First-principles data

Nb2V4Ga3N3 in C2/c | r2SCAN | volume 12 Å³/atom
CaLaMgTaO₆ in Pc, monoclinic | r2SCAN | volume 12 Å³/atom
bismuth monosulfide in Pnma, orthorhombic | r2SCAN+rVV10 | volume 28 Å³/atom
Ca₂AmNbO₆ in Pc, monoclinic | r2SCAN | volume 13 Å³/atom
CsLiSnCl4 in P21/m | r2SCAN+rVV10 | volume 28 Å³/atom
YMg2Cu3 in P63/mmc | r2SCAN | volume 18 Å³/atom
Mn21Ga2C6 in C2 | r2SCAN | volume 11 Å³/atom
LaMgTe₂ in Amm2, orthorhombic | r2SCAN+rVV10 | volume 30 Å³/atom
Sc3AgO in Pm-3m | r2SCAN | volume 17 Å³/atom
C₉H₁₃Ga in P1̄, triclinic | r2SCAN+rVV10 | volume 9 Å³/atom; vs expt.: volume = 9.68 Å³/atom (100 K, diffraction)
MgZr₆Sb₂ in P6̄2m, hexagonal | r2SCAN | volume 23 Å³/atom
CeMnSi₂ in Cmcm, orthorhombic | r2SCAN | volume 19 Å³/atom; vs expt.: volume = 18.06 Å³/atom (diffraction)
Y₆Ni₂Ge in Immm, orthorhombic | r2SCAN | volume 25 Å³/atom
NbH₁₀C₄OS₂Cl₃ in P1, triclinic | r2SCAN+rVV10 | volume 13 Å³/atom
CaMgPt₂Ga in I4̄m2, tetragonal | r2SCAN | volume 19 Å³/atom
Mg₆Pd₂Au in P3̄m1, trigonal | r2SCAN | volume 18 Å³/atom
FeCo3 in P63/mmc | r2SCAN | volume 11 Å³/atom
MnPdTiSe₄ in Cm, monoclinic | r2SCAN | volume 20 Å³/atom
Au4GaBi in C2/m | r2SCAN | volume 21 Å³/atom
Rb2CuAuO4 in Amm2 | r2SCAN | volume 21 Å³/atom
Co2NiPd6 in C2/m | r2SCAN | volume 14 Å³/atom
manganese(II) arsenate in P2₁/c, monoclinic | r2SCAN+U | volume 13 Å³/atom; vs expt.: volume = 13.09 Å³/atom (296 K, diffraction)
Li₃ScSe₃ in R3̄, rhombohedral | r2SCAN | volume 20 Å³/atom
FeRu₂Ir₉ in P4/mmm, tetragonal | r2SCAN | volume 14 Å³/atom
Ca8N in Fm-3m | r2SCAN | volume 36 Å³/atom
CaMg12 in I4/mmm | r2SCAN | volume 24 Å³/atom
KCa₃(CO₃)₄ in R32, rhombohedral | r2SCAN | volume 14 Å³/atom
Co₃Ir in I4/mmm, tetragonal | r2SCAN | volume 12 Å³/atom
FeNi₅Cu₂ in I4/mmm, tetragonal | r2SCAN | volume 11 Å³/atom
Co3O2(BO3) in Pbam | r2SCAN+U | volume 9 Å³/atom; vs expt.: volume = 9.47 Å³/atom (diffraction)
MnNi₁₂Zn₃ in P4/mmm, tetragonal | r2SCAN | volume 11 Å³/atom
Y₆Ru₅Rh in Immm, orthorhombic | r2SCAN | volume 20 Å³/atom